| compound | symmetry | case | expt. | functional | remark | result |
|---|---|---|---|---|---|---|
| Ni5GaSe2 | I4/mmm | - | - | PBEsol+DMFT | - | largest paramagnetic-state d-shell local moment at long times 0.089 μ_B; largest equal-time local magnetic moment of any d shell 1.026 μ_B; quasiparticle mass enhancement 1.410 |
| BaIn2O4 | R-3m | - | BaIn2O4 (P21/c): volume = 14.68 Å³/atom (diffraction) | r2SCAN+D3(BJ) | - | volume 17 Å³ per atom |
| LiY2Cu2 | P4/mbm | at 4 GPa | - | AM05 | doubtful | electronic density of states near the Fermi level (within about 0.2 eV) 0.796 states/eV per atom |
| C18Br6 | Fdd2 | - | volume = 19.28 Å³/atom (150 K, diffraction) | r2SCAN+D3(BJ) | - | volume 19 Å³ per atom |
| Ga3AsTe3 | R3m | at 1.5 GPa | - | r²SCAN | doubtful: it relaxed to a cell whose proportions differ from the given one's by over 8% | volume 28 Å³ per atom |
| CrSe2 (chromium diselenide) | - | sheet | - | r²SCAN | not the ground state | calculated band gap 0.0 eV |
| Cs2LiMnI6 | P-3m1 | - | - | r²SCAN | - | volume 40 Å³ per atom |
| HfTa3Zr4 | Cmmm | - | - | LDA | - | calculated band gap 0.0 eV |
| Mo4Se6TeS | P1 | - | - | rVV10 | - | volume 22 Å³ per atom |
| Sr2Au3Ag4 | Fmmm | -0.75% uniaxial strain along [001] | - | r²SCAN | - | largest Sr–ligand distance in the first coordination shell 3.779 Å; average lateral strain 0.223 % |
| TiHf2TaO8 | C222 | - | - | LDA | not the ground state | electronic density of states near the Fermi level (within about 0.4 eV) 0.394 states/eV per atom; degree of spin polarisation around E_F 54.95 %; largest on-site spin moment 0.573 μ_B |
| Y5S6 | C2/m | +1.12% shear strain between [010] and [001] | - | MS-PBEl | - | electronic density of states near the Fermi level (within about 0.4 eV) 0.350 states/eV per atom |
| Ga2AlPSe3 | Cm | - | - | PET-MAD-S 1.6 (machine-learned potential) | - | volume 24 Å³ per atom |
| Ba2GaNbO6 | P4/mmm | - | - | r²SCAN | - | volume 13 Å³ per atom |
| CrIr2Ni9 | P4/mmm | - | - | SevenNet-l3i5 (machine-learned potential) | - | G_H 89.43 GPa; Young's modulus E in the Hill approximation 237.8 GPa; elastic stiffness constant C11 309.6 GPa; elastic stiffness constant C12 190.8 GPa; elastic stiffness constant C13 197.7 GPa; elastic stiffness constant C33 298.9 GPa |
| AlGa4PAs4 | R3m | - | - | r²SCAN | - | volume 22 Å³ per atom |